DFT results

In experiments on NiP2 (C2/c), the volume is 14.59 Å³/atom (diffraction). We ran r²SCAN on NiP2 (space group Pnnm) and found that its cell volume per atom is 13.7 Å^3/atom. When monoclinic LuInSe$_2$ (space group Cm) is calculated with PBEsol (remark: doubtful: it relaxed to a cell whose proportions differ from the given one's by over 8%; without LO-TO splitting), the top zone-centre optical mode is 165 1/cm. We ran r²SCAN on orthorhombic Na$_3$Sr$_3$Zn$_3$Bi$_2$As (space group Imm2) and found that its m$_h$* (harmonic average over directions) is 0.212 m0, its largest normal-mode wavenumber at the simulation cell's Brillouin-zone center is 162.1 1/cm and its E$_{mix}$ (ref. NaSrZnBi and NaSrZnAs, both F$\bar{4}$3m) is -7.829 meV per atom. We ran PBEsol on cubic ScNi$_4$Au (space group F$\bar{4}$3m) (under uniaxial strain of +1.2% in the [111] direction) and found that its DOS within ~0.2 eV of E$_F$ is 1.070 states/eV per atom, its strain energy is 1.384 meV per atom and its σ (uniaxial, tension positive) is 2.893 GPa. We ran PET-MAD-S 1.6 (machine-learned potential) on Ga2Al4N3As3 (space group Cm) and found that its cell volume per atom is 16.1 Å^3/atom. We ran r²SCAN on monoclinic Ca$_2$HfNbSb$_4$ (space group P2/m) and found that its lowest q = 0 optical phonon frequency ν$_{opt}$ (minus sign if imaginary) is 50.11 1/cm. When rhombohedral CaZrP$_2$ (space group R$\bar{3}$m) is calculated with PET-OMAD-S (machine-learned potential), the elastic constant C$_{44}$ is 69.04 GPa, the Voigt-Reuss-Hill Poisson ratio ν$_{VRH}$ is 0.238, the polycrystalline longitudinal elastic wave velocity v$_l$ is 6.259 km s⁻¹, the aggregate shear-wave velocity V$_S$ is 3.668 km s⁻¹ and the elastic Debye temperature θ$_D$ is 442.3 K. When Ag2TiS3 (space group Cc) is calculated with r2SCAN0, the theoretical VBM–CBM gap is 2.95 eV. We ran r²SCAN on trigonal Ti$_2$VC$_2$Si (space group P3m1) and found that its DOS within ~0.4 eV of E$_F$ is 0.341 states/eV per atom. When BeMg3SeTeS2 (space group Cm) (-0.8% strain applied along the [010] axis) is calculated with PBEsol, the strain energy is 0.261 meV per atom and the σ (uniaxial, tension positive) is -0.448 GPa. When rhombohedral ordered In$_{0.8}$Al$_{0.2}$As (space group R3m) is calculated with r²SCAN, the cell volume per atom is 27.3 Å^3/atom. We ran r2SCAN0 on monoclinic HgSbO$_2$I (space group P2$_1$/m) and found that its theoretical VBM–CBM gap is 3.37 eV. When triclinic ordered P$_2$Se$_{0.75}$S$_{0.25}$ (space group P1) is calculated with HSE06+D3(BJ), the theoretical VBM–CBM gap is 0.60 eV. We ran HSE06 on monoclinic W$_4$Nb$_3$Mo (space group Cm) and found that its theoretical VBM–CBM gap is 0.00 eV. When unstrained SnSe2 (P-3m1) is measured, the band gap is 1.2 eV (300 K, optical absorption). When SnSe2 (space group I-42d) (-4.5% uniaxial strain along [110], other dimensions held) is calculated with r²SCAN, the theoretical VBM–CBM gap is 1.63 eV. We ran PBEsol on orthorhombic Ta$_2$FeCoCu$_4$ (space group Cmmm) and found that its elastic Debye temperature θ$_D$ is 295.8 K.